Computed values

Task: estimate the MACE-MPA-0 (machine-learned potential) result for Ti3CN2 [Immm] (+2.4% biaxial strain in the (010) plane).
Answer: atomic volume 10 Å3/atom

Q: What does SevenNet-0 (machine-learned potential) give for Fe3Ni2 [C2/m] (-2.25% uniaxial strain along [001])?
A: The atomic volume is 11 Å3/atom.

Q: What does LDA give for GeSnC2 [P3m1]?
A: The atomic volume is 13 Å3/atom.

Task: estimate the PET-OMat-S (machine-learned potential) result for Rh [Fm-3m].
Answer: atomic volume 14 Å3/atom
Experimentally, it has a volume of 13.75 Å³/atom (diffraction).